Simulation summary

rhombohedral CaThAs2 (R-3m)
functional: HSE06 hybrid DFT
static relative permittivity: 27

monoclinic gallium monosulfide (C2/m)
functional: r²SCAN+rVV10
mass per unit volume: 3.73 g/cm3
formation energy with respect to competing phases: 76 meV atom⁻¹
cohesive energy: 3.75 eV per atom
experiment: GaS (hexagonal, P63/mmc): density 3.75 g/cm³

ullmannite-type PdSbTe
functional: r²SCAN+rVV10
flat-surface solar absorptance: 43 %
Q_LSP (−ε′/ε″) at 633 nm: 0.00
633 nm reflectivity: 53 %
daylight transmittance at a film thickness of 10 nm: 20 %
reflectance difference between polarizations at 633 nm: 0 points
ω_p,mid/ω_p,max (principal values): 1

monoclinic Ra(ClO2)2 (C2/m)
functional: GW (G₀W₀@r²SCAN)
calculated energy gap: 6.0 eV

orthorhombic Rb2PtS2 (Immm), temperature: 300, bands: hse06, carriers: holes, doping: 19
functional: derived from HSE06 and from r²SCAN's bands fitted to HSE06's (with spin-orbit coupling)
calculated band gap with SOC: 2.38 eV

anti-CdCl2-type dicesium oxide
functional: r²SCAN+rVV10
net spin moment: 0.0 μB per atom

monoclinic dilithium tungstate (P2/c)
functional: r2SCAN meta-GGA
maximum phonon frequency ω_max at the Gamma point (no NAC): 890 1/cm

tetragonal indium(II) sulfide (P42/m)
functional: HSE06 hybrid DFT
volume: 34 A^3/atom
experiment: InS (Pnnm): volume 23.29 Å³/atom (diffraction)